Computed values

| formula | space group | system | theory | remark | result | observed |
|---|---|---|---|---|---|---|
| trigonal SrLi2S2 | P-3m1, #164 | - | PBEsol on HSE06 bands with spin–orbit coupling | - | μ_n (directional avg., T = 300 K) 25.95 cm²/(V s); basal-plane electron mobility at 300 K 35.15 cm²/(V s); c-axis electron mobility at 300 K 7.563 cm²/(V s) | - |
| monoclinic ordered Mg0.5Zn0.5Se0.5Te0.5 | Cc, #9 | - | HSE | - | calculated E_g^dir 2.687 eV; hole conductivity effective mass (directional harmonic mean) 0.440 m_0 | - |
| trigonal CMo2 | P-3m1, #164 | ε_biax = +0.75% in the (10-10) plane | PET-OMAD-S (machine-learned potential) | - | lowest zone-center optical phonon frequency (negative if imaginary) 161.2 cm^-1 | - |
| tetragonal LaPdMnGe2 | I-4m2, #119 | - | r²SCAN | without LO-TO splitting | highest phonon wavenumber at q = 0 (without LO–TO splitting) 224 cm^-1 | - |
| trigonal Ga4Al2As5Sb | P3m1, #156 | - | PET-MAD-S 1.6 (machine-learned potential) | - | G_VRH 36.78 GPa; Hill-averaged Young's modulus 92.04 GPa; elastic stiffness constant C11 113.2 GPa; elastic stiffness constant C12 40.43 GPa; elastic stiffness constant C13 27.42 GPa; elastic stiffness constant C33 138.6 GPa | - |
| monoclinic CsCl2 | C2/m, #12 | - | LDA | - | calculated E_g^dir 2.305 eV | - |
| orthorhombic NbPtMo2Se8 | Pmm2, #25 | - | r2SCAN+D3(BJ) | without LO-TO splitting | highest phonon wavenumber at q = 0 (without LO–TO splitting) 314 cm^-1 | - |
| SnPb2O6 | C2/m | - | HSE | - | average electron effective mass 0.22 m_0 | - |
| GeSi3 | R-3 | +0.5% biaxial strain in the (0001) plane | r²SCAN | - | strain along the (0001) plane normal -0.198 % | - |
| trigonal IrTeI | P3m1, #156 | - | HSE06+D3(BJ) | doubtful: it relaxed to a cell whose proportions differ from the given one's by over 8% | average electron effective mass 0.41 m_0 | - |
| tetragonal ZrRh2Cu | P4/mmm, #123 | - | r²SCAN | without LO-TO splitting | highest phonon wavenumber at q = 0 (without LO–TO splitting) 220 cm^-1 | - |
| tetragonal Ga2AlSb3 | I-4m2, #119 | [100] axis strained uniaxially by +2.4% | GGA-PBEsol | without LO-TO splitting | highest phonon wavenumber at q = 0 (without LO–TO splitting) 321 cm^-1 | - |
| rhombohedral Se | R-3, #148 | - | HSE06+D3(BJ) | - | calculated E_g^dir 2.064 eV | Se (P3221): smallest direct gap = 1.95 eV (at an unstated temperature) |
| trigonal SnSe | P3m1, #156 | - | LDA | doubtful: it relaxed to a cell whose proportions differ from the given one's by over 8% | DOS near E_F (about ±0.2 eV) 0.153 states/eV per atom; mean Fermi velocity ⟨v_F⟩ 6.681 10⁵ m/s | - |
| Ba2LaFeO6 | Fm-3m | - | LAK | not the ground state | formation energy per atom -2.71 eV atom⁻¹ | - |
| monoclinic ordered LiAlSe1.5Te0.5 | C2, #5 | - | GGA-PBEsol | - | calculated E_g^dir 2.538 eV | - |
| rhombohedral HgCd2S2Se | R3m, #160 | - | MVS | - | average electron effective mass 0.15 m_0 | - |
| tetragonal Cu2Si | P4/nmm, #129 | - | PET-OMat-S (machine-learned potential) | without LO-TO splitting | highest phonon wavenumber at q = 0 (without LO–TO splitting) 363 cm^-1 | - |
| Ba2Sr2Cu | P4/mmm | - | GGA-PBEsol | - | elastic stiffness constant C33 28.27 GPa; elastic stiffness constant C44 8.72 GPa; Drude ħω_p (rms average over x, y and z) 2.322 eV; in-plane Drude plasma frequency 2.334 eV; intraband plasma frequency ω_p (E ∥ c) 2.297 eV; directionally averaged resistivity–mean free path product 30.54 10⁻¹⁶ Ω m² | - |
| BiSbS2Te | P2/m | - | r2SCAN+D3(BJ) | - | average electron effective mass 0.20 m_0 | - |
| monoclinic YAgSe2 | C2/m, #12 | ε_biax = -1% in the (010) plane | HSE12 | - | calculated E_g^dir 2.930 eV | - |
| tetragonal GaN | P42/mnm, #136 | external pressure of 8 GPa | HSE | - | calculated band gap 3.46 eV | GaN (wurtzite, P63mc) at ambient pressure: band gap = 3.44 eV (300 K) |
| monoclinic ordered BaO4I1.5Br0.5 | C2, #5 | - | HSE | - | calculated band gap 2.46 eV | - |
| trigonal RbCdLaF6 | P312, #149 | - | SevenNet-0 (machine-learned potential) | - | bulk modulus B 20 GPa | - |